DFT (PBEsol) run on wurtzite InP [P63mc], +3% uniaxial strain along [0001] finished: hole effective mass mh* harmonically averaged over directions = 0.114 mₑ, E(ε) − E(0) = 7.602 meV atom⁻¹, σ_uniaxial (tensile > 0) = 3.395 GPa; vs experiment: InP (P63mc): hole mass 0.25 m_e (nanostructure, in the basal plane, magneto-photoluminescence up to 29 T)
DFT (PBE) run on Mg2TiGeO6 [R3] finished: hole effective mass mh* harmonically averaged over directions = 1.652 mₑ, modulus of rigidity (Hill average) = 85.15 GPa, modulus of elasticity (Hill average) = 217.9 GPa, C11 = 315.1 GPa, C12 = 133.6 GPa
DFT (PBEsol) run on indium orthovanadate [I41/a] (remark: doubtful) finished: hole effective mass mh* harmonically averaged over directions = 1.852 mₑ
PBE+D3(BJ) run on lithium indium disulfide [Pmmm] (remark: doubtful: the gap is so narrow that the bands may be inverted) finished: hole effective mass mh* harmonically averaged over directions = 0.523 mₑ
DFT-LDA run on HfPtSi [F-43m] finished: hole effective mass mh* harmonically averaged over directions = 0.451 mₑ, modulus of rigidity (Hill average) = 72.84 GPa, modulus of elasticity (Hill average) = 193.0 GPa, C11 = 255.5 GPa, C12 = 147.4 GPa
PBEsol+D3 run on H12CuSnN2O6 [P-1], +1.5% biaxial strain in the (100) plane finished: hole effective mass mh* harmonically averaged over directions = 3.009 mₑ, max. atomic spin moment ms = 0.575 μB
DFT (PBE) run on InGa2Al2P5 [Cm] finished: hole effective mass mh* harmonically averaged over directions = 0.272 mₑ
DFT (PBEsol) run on sodium metathioborate [P21/c], +0.75% biaxial strain in the (001) plane finished: hole effective mass mh* harmonically averaged over directions = 0.734 mₑ, E(ε) − E(0) = 0.195 meV atom⁻¹, mean in-plane stress σ∥ (positive = tensile) = 0.298 GPa
GFN1-xTB (tight binding) run on HfTi3O8 [C222] (remark: doubtful) finished: hole effective mass mh* harmonically averaged over directions = 3.730 mₑ
PBEsol+D3(BJ) run on ordered GaSe0.75S0.25 [P3m1], +2% uniaxial strain along [1-100] finished: hole effective mass mh* harmonically averaged over directions = 0.205 mₑ
GLLB-SC run on alpha-germanium(II) sulfide (remark: doubtful: the k-points may have missed a band edge, or a crossing of bands) finished: hole effective mass mh* harmonically averaged over directions = 0.648 mₑ; vs experiment: hole mass 1.59 m_e (orthorhombic layered, along b, 77 K, ARPES)
r2SCAN meta-GGA run on SnSi6C7 [R3m] finished: hole effective mass mh* harmonically averaged over directions = 0.603 mₑ
DFT (PBEsol) run on YGaAl2N4 [P-42m] finished: hole effective mass mh* harmonically averaged over directions = 1.596 mₑ
DFT (PBEsol) run on GaB2N2P [P3m1], on the lattice of AlB2N2P finished: hole effective mass mh* harmonically averaged over directions = 0.371 mₑ, modulus of rigidity (Hill average) = 135.5 GPa, modulus of elasticity (Hill average) = 341.1 GPa, C11 = 394.9 GPa, C12 = 169.8 GPa
PW91 run on platinum(IV) selenide, 2D slab, +2.4% uniaxial strain in its plane, at right angles to a shortest lattice vector (remark: doubtful) finished: hole effective mass mh* harmonically averaged over directions = 0.686 mₑ
DFT (PBE) run on BST 50/50 [Fm-3m], +0.5% uniaxial strain along [110] (remark: doubtful) finished: hole effective mass mh* harmonically averaged over directions = 1.186 mₑ
rev-vdW-DF2 run on β-bismuth(I) iodide finished: hole effective mass mh* harmonically averaged over directions = 0.648 mₑ
DFT (PBE) run on ScTaO4 [P-4m2] finished: hole effective mass mh* harmonically averaged over directions = 1.311 mₑ
AM05 run on Pb2ZrSnO6 [P4mm] finished: hole effective mass mh* harmonically averaged over directions = 1.110 mₑ
DFT (PBE) run on GaAlO3 [Cm] finished: hole effective mass mh* harmonically averaged over directions = 3.464 mₑ
rVV10 run on Pb3BrI5 [P3m1] finished: hole effective mass mh* harmonically averaged over directions = 0.818 mₑ, modulus of rigidity (Hill average) = 7.20 GPa, modulus of elasticity (Hill average) = 18.98 GPa, C11 = 27.50 GPa, C12 = 12.78 GPa
PBE+D3(BJ) run on TiSn2S4Se2 [P-3m1], +0.8% biaxial strain in the (0001) plane (remark: doubtful: the gap is so narrow that the bands may be inverted) finished: hole effective mass mh* harmonically averaged over directions = 0.657 mₑ
PBEsol+D3(BJ) run on Ga2BP3 [Imm2] finished: hole effective mass mh* harmonically averaged over directions = 0.245 mₑ
DFT-LDA run on In2Ga3Al3N8 [Pm] finished: hole effective mass mh* harmonically averaged over directions = 0.610 mₑ